Calculated properties

Within WC, half-Heusler titanium cobalt antimonide (ε_biax = +1.5% in the (001) plane) is found to have a reciprocal of the direction-averaged inverse hole effective mass of 0.737 m_0, an E_strained − E_unstrained of 6.992 meV/atom and a mean in-plane stress σ∥ (positive = tensile) of 4.541 GPa. Measurements on unstrained TiCoSb (half-Heusler C1b, F-43m) find a hole mass of 0.59 m_e (single crystal, light holes, ARPES).
Al2NP (#31) (external pressure of 6 GPa) was studied in PBEsol, where its lowest optical-branch frequency at the BZ center (negative for an imaginary mode) equals 62.32 1/cm.
Within EV93, MgPbSnS3 (#156) (remark: doubtful) is found to have an average high-frequency dielectric constant of 10.44 and an isotropically averaged refractive index n(λ → ∞) of 3.230.
Within r²SCAN+SOC, Ca4S3Se (#123) (external pressure of 1 GPa) is found to have an atomic volume of 23.5 A^3/atom.
cerium oxyselenide (#164) was studied in MACE-MPA-0 (machine-learned potential), where its lowest optical-branch frequency at the BZ center (negative for an imaginary mode) equals 99.46 1/cm.
Na2LiIrBr6 (P-3m1) was studied in rSCAN (remark: doubtful: it includes the strain energy of another functional's geometry), where its formation energy from the elements equals -1.25 eV per atom.
Within OFR2, Be4Te3O (P-43m) is found to have a formation energy from the elements of -0.63 eV per atom.
ScCuRhSi2 (#22) was studied in RPA@r²SCAN, where its E_mix (ref. ScRh2Si2 and ScCu2Si2, both I4/mmm) equals 54.90 meV/atom.
Within PET-OMat-S (machine-learned potential), Ti2Ta3VC4 (#5) is found to have a formation energy from the elements of -0.67 eV per atom.
MgCd2HgS4 (I-42m) was studied in PBEsol, where its formation energy from the elements equals -0.72 eV per atom.
Within HSE06, CsRb5Au4I2 (C2) is found to have a computed band gap Eg of 3.26 eV.
Within optB88-vdW, ZrTaSnSe6 (#156) is found to have a mean density of states in a window of roughly ±0.2 eV centred on EF of 0.322 states/eV per atom.
Sc4N2SbTe (P-6m2) was studied in SevenNet-0 (machine-learned potential), where its B0 equals 107 GPa.
Within MS0, FeBiTe (#14) is found to have an atomic volume of 21.2 A^3/atom.
Within HSE06, Ti2PtPdGa2 (P-6m2) (at 4 GPa) is found to have an atomic volume of 14.7 A^3/atom.
magnesium boron nitride (#123) ([001] axis strained uniaxially by +1%) was studied in r2SCAN, where its E_strained − E_unstrained equals 0.824 meV/atom and its uniaxial stress (tension positive) equals 2.663 GPa.
TaZrV2N4 (#25) was studied in r2SCAN, where its mean density of states in a window of roughly ±0.2 eV centred on EF equals 0.528 states/eV per atom.
CsCO3 (#167) was studied in SevenNet-0 (machine-learned potential) (remark: without LO-TO splitting), where its highest phonon wavenumber at q = 0 (without LO–TO splitting) equals 1351 1/cm.
Within AK13, CdMnS2 (#25) (remark: not the ground state) is found to have a magnetic moment of 1.25 μB per atom.
Within MACE-MPA-0 (machine-learned potential), Hf5InPt4 (#12) is found to have a GH of 35.75 GPa, a Young's modulus E in the Hill approximation of 97.08 GPa, a maximum phonon frequency at Γ (simulation cell) of 149.9 1/cm, an E_mix (ref. Hf3Pt2 and In3Pt2, both P-3m1) of -84.97 meV/atom, a Poisson's ratio νH in the Hill approximation of 0.358 and a longitudinal wave speed cL in a polycrystal of 3.396 km s⁻¹.
Ge3SnO8 (#12) was studied in PBEsol, where its GH equals 117.6 GPa, its Young's modulus E in the Hill approximation equals 298.9 GPa, its Poisson's ratio νH in the Hill approximation equals 0.271, its longitudinal wave speed cL in a polycrystal equals 7.662 km s⁻¹ and its transverse wave speed cT in a polycrystalline solid equals 4.295 km s⁻¹.
MgVO2 (#12) ([100] axis strained uniaxially by +1%) was studied in LC-ωPBE, where its atomic volume equals 9.7 A^3/atom.
Within mBEEF, B3 beryllium sulfide (ε_biax = +1% in the (110) plane) is found to have a computed band gap Eg of 3.88 eV. When unstrained BeS (F-43m) is measured, the band gap is 5.5 eV.
NbV3Ni2 (Fmm2) was studied in PET-OMat-S (machine-learned potential), where its B0 equals 184 GPa.